Compound	Symmetry	Case	Method	Remark	Result	measured
ScInN2	R-3m	-0.8% biaxial strain in the (0001) plane	DFT (r2SCAN)	-	average ε$_∞$ 8.010	-
PtAu	R-3m	-	PET-OMAD-S (machine-learned potential)	-	formation energy 0.04 eV atom⁻¹	-
ordered In$_{0.25}$Al$_{0.75}$Sb	Pmm2	-1.5% biaxial strain in the (100) plane	DFT (PBE)	doubtful	static dielectric constant ε$_0$ 15.5	-
C1 Li1	Immm	-	DFT (PBEsol)	-	unit cell dimension a 3.588 Å; unit-cell parameter b 4.832 Å; cell parameter along the c axis 5.341 Å; density 1.360 g/cm³; mean NN distance 1.727 Å; shortest Li–X distance (X in the first shell) 2.195 Å	a = 3.652, b = 4.831, c = 5.434 Å (diffraction, on the paper's own axes), density 1.3 g/cm³ (orthorhombic)
Cd2 Mg1 S1 Te2	Imm2	-	DFT (PBE)	-	longest Mg–X distance (X = first-shell neighbor) 2.796 Å	-
Au2Pb	Fd-3m	-	DFT (PBE)	-	volume per atom 22.2 Å³/atom	volume 20.75 Å³/atom (diffraction)
fluorite PrO$_2$	-	at 8 GPa	PBEsol+U	without LO-TO splitting	top zone-centre optical mode 653 cm-1	-
RbZn4As3	P4/mmm	+0.75% biaxial strain in the (001) plane	DFT (r2SCAN)	-	computed lowest direct bandgap 0.199 eV	unstrained RbZn4As3 (P4/mmm): band gap 0.58 eV (polycrystal, Arrhenius fit of intrinsic resistivity above 595 K)
Mo1 N6 Ti2 V3	P3m1	-	DFT (PBE)	-	computed band gap 0.00 eV	-
Ba2ZnBi2	Ibam	-	DFT (PBEsol)	-	formation energy -0.78 eV atom⁻¹	-
C2 Nb1 Ti1	R-3m	-	PET-OMAD-S (machine-learned potential)	-	volume per atom 10.5 Å³/atom	-
C1 Hf1 O4	Cc	-	HSE06@PBE	-	computed band gap 6.29 eV	-